Simulation summary

Crystal; Space group; Case; Theory; Remark; Result; measured
CuAsS; P-3m1, No. 164; -0.8% (10-10) biaxial strain; DFT-PBEsol; -; min. optical phonon freq. at Γ (imag. as negative) 50.78 cm-1; -
LaCuSnS₃; Ama2, No. 40; -; DFT-PBEsol; -; "min. optical phonon freq. at Γ (imag. as negative) 45.76 cm-1; mean high-frequency relative permittivity 9.425; static refractive index n(0) averaged over directions 3.070"; -
In2GaN3; P-3m1; +0.75% uniaxial strain along [0001]; hybrid DFT (HSE06); -; calculated Eg (direct) 1.608 eV; -
K₂NaAs; F-43m, No. 216; -; DFT-PBEsol; -; extraordinary minus ordinary refractive index 0.000; -
FeCo₃Ni₂Zn₂N₂; Fmmm, No. 69; -; DFT-PBEsol; -; formation energy from the elements -0.18 eV atom⁻¹; -
NaLi2Se8S; Imm2; -; DFT (r2SCAN); -; "electronic density of states near the Fermi level (within about 0.4 eV) 0.280 states/eV per atom; ω_max(Γ) of the simulation cell 407.5 cm-1"; -
Ca₂SiO₄; P2₁/m, No. 11; -; DFT-PBEsol; -; "min. optical phonon freq. at Γ (imag. as negative) -69.22 cm-1; mean high-frequency relative permittivity 3.203; static refractive index n(0) averaged over directions 1.790"; Ca2SiO4 (β (larnite), P21/c): refractive index 1.715 (at 589 nm)
Ca₃SiO; Imma, No. 74; +1% (001) biaxial strain; SCAN0; -; calculated energy band gap 1.28 eV; unstrained Ca3SiO (Imma): band gap 0.87 eV (powder, diffuse reflectance)
InB3Sb2As2; Cm; -; HLE17; -; calculated energy band gap 0.00 eV; -
Sr2AuBi; Fm-3m; -; DFT (r2SCAN); -; formation energy from the elements -0.98 eV atom⁻¹; -
HfCoGe₂; P4/nmm, No. 129; +1.5% (110) biaxial strain; DFT (r2SCAN); without LO-TO splitting; highest Γ-point phonon frequency 311 cm-1; -
TaRu₄Al₃; P4/mmm, No. 123; -; DFT (r2SCAN); -; room-temperature resistivity 11.0 μΩ·cm; -
Rh₂PtCu₂Al₃; Cmm2, No. 35; -; vdW-DF3-opt2; -; electronic density of states near the Fermi level (within about 0.2 eV) 0.370 states/eV per atom; -
1T-PdSe₂; -; P = 5 GPa; rev-vdW-DF2; doubtful; avg. Fermi velocity vF 5.737 10⁵ m/s; -
Cd₃HgS₃Se; P3m1, No. 156; -; DFT-PBEsol; -; "hole eff. mass (directional harmonic avg.) 0.147 mₑ; G_VRH 16.25 GPa; Young's modulus (Voigt–Reuss–Hill average) 44.60 GPa; elastic constant C11 81.43 GPa; elastic constant C12 49.91 GPa"; -
VW; Cmmm, No. 65; -; mBEEF; -; cell volume per atom 14.3 Å³/atom; -